DFT results

Formula; Symmetry; System; Method; Cell volume per atom [Å³/atom]; observed
NaCl-type potassium iodide; -; pressure: 2 GPa; RPBE; 43; KI (Fm-3m) at ambient pressure: volume = 44.09 Å³/atom (diffraction)
NbCuRhAl; P4mm; -; DFT-PBEsol; 14; -
marcasite-type FeSe2; Pnnm; -2% uniaxial strain along [001]; PET-OMat-S (machine-learned potential); 16; unstrained FeSe2 (Pnnm): volume = 16.58 Å³/atom (diffraction)
delafossite copper scandium oxide; R-3m; -; rigid-ion Morse (force field); 13; volume = 12.75 Å³/atom (diffraction)
hexagonal close-packed ruthenium metal; -; pressure: 9 GPa; DFT (LDA); 13; Ru (P63/mmc) at ambient pressure: volume = 13.57 Å³/atom (diffraction)
platinum; Fm-3m; -; DFT-PBE; 16; volume = 15.08 Å³/atom (diffraction)
low cristobalite (silicon dioxide); -; pressure: 1.5 GPa; LAK; 13; SiO2 (P41212) at ambient pressure: volume = 14.35 Å³/atom (diffraction)
Sc2AsP; P4/mmm; -; DFT-PBEsol; 19; -